DFT results

ordered Si₀.₅Ge₀.₅ [Pmma]; DFT-PBE; average volume per atom: 22.0 Å³ per atom
ZrNiSi2 [Pmm2]; PET-OMat-S (machine-learned potential); E_form: -0.49 eV atom⁻¹
TiMo [Cmmm], +2.25% shear strain between [100] and [010]; DFT (LDA); calculated VBM–CBM gap: 0.00 eV
KNaGa2O4 [P1]; WC; E_form: -1.95 eV atom⁻¹
Mo6AlGa [Pm-3]; PET-MAD-S 1.6 (machine-learned potential); frequency of the lowest Γ-point optical mode (negative values denote imaginary frequencies): 141.0 cm^-1
gold dioxide [Cmcm], +0.8% uniaxial strain along [100]; PBE+D3(BJ); average volume per atom: 13.9 Å³ per atom
Ta₂CO [P6̄m2]; SevenNet-0 (machine-learned potential); frequency of the lowest Γ-point optical mode (negative values denote imaginary frequencies): -268.2 cm^-1
KCrH₃ [Pm3̄m]; DFT-PBEsol; E_form: 0.02 eV atom⁻¹
ordered Sn₀.₂₅Ge₀.₇₅ [P6₃mc]; DFT-PBE; E_form: 0.05 eV atom⁻¹
EuIn₂Si₂ [P4mm], +2.4% uniaxial strain along [001]; DFT-PBEsol; calculated VBM–CBM gap: 0.00 eV
B2 TiRu; r2SCAN+rVV10; DOS near E_F (about ±0.2 eV): 0.221 states/eV per atom; mean Fermi velocity ⟨v_F⟩: 7.528 10⁵ m/s
tetragonal lanthanum vanadate [I4₁/amd]; DFT-r2SCAN; average volume per atom: 15.2 Å³ per atom [experimental value: LaVO4 (P21/c): volume = 13.91 Å³/atom (diffraction)]
ordered Sn₀.₅Ge₁.₅SiN₄ [Pm], +4.5% shear strain between [001] and [010]; DFT-PBEsol (remark: doubtful); directionally averaged hole effective mass (harmonic mean): 1.811 mₑ
diamond-cubic Ge [Fd-3m]; revPBE; average volume per atom: 24.3 Å³ per atom [experimental value: volume = 22.64 Å³/atom (298 K, diffraction)]
WTi₃Si₄ [Pm], at 7.5 GPa; DFT-PBE; DOS near E_F (about ±0.2 eV): 0.548 states/eV per atom
tantalum diselenide, free-standing 2D crystal, +2% biaxial strain in its plane; DFT-PBE; work function Φ: 5.46 eV
MoCu [P4/mmm]; MACE-MPA-0 (machine-learned potential); average volume per atom: 13.9 Å³ per atom
NbAl₅ [R3̄c], on the lattice of VAl5; DFT-PBE (remark: doubtful: the average over energy may be far from the value at the Fermi level itself, and can even change the other way); DOS near E_F (about ±0.4 eV): 0.284 states/eV per atom
ordered Hf₀.₄Zr₀.₆S₂, free-standing 2D crystal, -2.4% biaxial strain in its plane; DFT-PBE (remark: without LO-TO splitting); top zone-centre optical mode: 346 cm^-1
HfSi₃C₄ [P3m1]; DFT-PBEsol; E_form: -0.11 eV atom⁻¹
HfSSe [P3m1]; rev-vdW-DF2; frequency of the lowest Γ-point optical mode (negative values denote imaginary frequencies): 106.8 cm^-1
rock-salt chromium nitride [Fm3̄m]; DFT-PBEsol (remark: not the ground state); elastic constant C12: 105.7 GPa; elastic constant C44: 68.90 GPa; maximum spin magnetic moment on a single atom: 1.737 μB; polycrystalline Poisson's ratio ν (Hill average): 0.303; longitudinal sound speed in the polycrystalline material: 7.362 km/s; transverse acoustic velocity v_T in polycrystalline form: 3.917 km/s [experimental value: ordered moment = 2.4 μB (for Cr, in the orthorhombic phase below the Néel point, by neutron diffraction); CrN (Fm-3m): Poisson's ratio = 0.22 (film)]
V₅NbC₃N₃ [P3m1]; GFN1-xTB (tight binding) (remark: without LO-TO splitting); top zone-centre optical mode: 593 cm^-1
Hf₃VO₈ [C2/m], +2% uniaxial strain along [010]; DFT-PBEsol; magnetization M: 0.08 μB/atom